| Compound | Space group | System | Method | Result | experiment |
|---|---|---|---|---|---|
| monoclinic NbPO5 | Cc | temperature: 300 | Boltzmann equation in PET-MAD, on a structure that the potential relaxed and DFT didn't | relative weight of the Wigner coherence term in κ_lat at 300 K (BTE with an ML interatomic potential) 11.00 %; proportion of heat-carrying phonon scattering due to 4-phonon interactions at 300 K (Peierls-Boltzmann equation, machine-learning force field) 22.0 %; phonon mean free path at 50% cumulative lattice thermal conductivity at 300 K (BTE, machine-learning potential) 8.1 nm; lattice contribution to the a-axis thermal conductivity at 300 K (MLFF + BTE) 4.58 W/(m·K); phononic thermal conductivity κph parallel to the crystallographic b axis at 300 K from the BTE with a machine learning potential (MLP) 1.62 W/(m·K); lattice contribution to the c-axis thermal conductivity at 300 K from Boltzmann transport theory with a machine learning potential (MLP) 3.88 W/(m·K) | - |
| trigonal LiGaAs | P-3m1 | temperature: 300 | Boltzmann equation in r²SCAN | isotropic average of the lattice thermal conductivity tensor at 300 K (Boltzmann transport, r2SCAN meta-GGA) 8.39 W/(m·K); lattice thermal conductivity along the least conductive direction at 300 K (r2SCAN) 8.23 W/(m·K); ratio of the largest to the smallest principal lattice thermal conductivity at 300 K calculated with r2SCAN 1.1; r2SCAN average phonon linewidth-to-frequency ratio at 300 K 1.9 %; proportion of κL due to wave-like phonon tunnelling at 300 K (Boltzmann equation, r2SCAN) 1.60 % | - |
| orthorhombic AlGe | Pmma | - | r2SCAN | volume 20 Å³ per atom | - |
| hexagonal Na2TaNbO4 | P-6m2 | temperature: 300 | r2SCAN | κL (avg., isotopically pure, 300 K, r2SCAN-BTE) 32.27 W/(m·K); four-phonon scattering rate of heat-carrying phonons normalized to their total rate at 300 K (Boltzmann equation, r2SCAN functional) 5.0 %; phonon MFP at 50% of cumulative κL at 300 K from the Boltzmann transport equation with r2SCAN 55.3 nm | - |
| Hg2MoO4 | C2/c | - | HSE06 | net magnetic moment μ 0.0 μ_B/atom | - |
| monoclinic K2Ag2ThSe4 | C2/m | - | HSE06 | computed band gap 1.9 eV | - |
| cubic K6MgBr2Cl6 | Fm-3m | temperature: 300 | Boltzmann equation in the hybrid HSE06 | mode-averaged relative phonon linewidth ⟨Γ/ω⟩ (HSE06 + BTE, 300 K) 9.48 % | - |
| monoclinic ZnGa10Al2As2Se13 | Cm | - | r²SCAN+rVV10 | E_exf 19.5 meV Å⁻² | - |
| monoclinic NiSnSi2O7 | C2 | - | r²SCAN+U | incompressibility 173 GPa | - |
| (110) chalcopyrite CdGeAs2 surface | I-42d | - | r²SCAN+rVV10 | surface energy γ 0.7 J/m2 | - |
| rhombohedral Pd3GeO8 | R-3m | - | r2SCAN | incompressibility 104 GPa | - |
| cubic RbCuTeS3 | P213 | - | DD-r²SCANH with spin-orbit coupling | computed band gap 3.2 eV | RbCuTeS3 (P21/c): band gap 1.95 eV |